{"formula": "hexagonal YPtSb", "sg": "P6_3mc", "measured": "YPtSb (F-43m): volume = 23.05 Å³/atom (diffraction)", "xc": "r2SCAN", "cell volume per atom [Å3/atom]": 22.5}
{"formula": "beta′-MgAg", "measured": "volume = 18.00 Å³/atom (diffraction)", "xc": "PBE", "cell volume per atom [Å3/atom]": 18.6}
{"formula": "cubic Li2CuGe", "sg": "F-43m", "xc": "r2SCAN", "cell volume per atom [Å3/atom]": 12.9}
{"formula": "gurimite (Ba3V2O8)", "measured": "volume = 15.70 Å³/atom (diffraction)", "xc": "r2SCAN", "cell volume per atom [Å3/atom]": 15.9}